Calculated properties

- Cu2CdSnO4 (space group P-3m1), -0.8% (11-20) biaxial strain: DFT-r2SCAN energy relative to the unstrained structure 1.264 meV atom⁻¹, mean in-plane normal stress in the tension-positive convention -1.645 GPa
- NbTeF2 (space group P4/mmm): DFT-PBEsol enthalpy of formation -1.8 eV per atom
- LaAlS3 (space group I-4m2), on the lattice of LaAlSe3: DFT-PBEsol (remark: doubtful) C44 11.67 GPa
- rhombohedral BiFeO3 (space group R3c), -3% uniaxial strain along [1-100]: DFT-PBEsol maximum spin magnetic moment on a single atom 3.591 Bohr magnetons, energy relative to the unstrained structure 4.052 meV atom⁻¹, uniaxial stress (tension positive) -3.579 GPa; vs experiment: unstrained BiFeO3 (rhombohedrally distorted perovskite, R3c): ordered moment = 4.11 μB (single crystal, for Fe)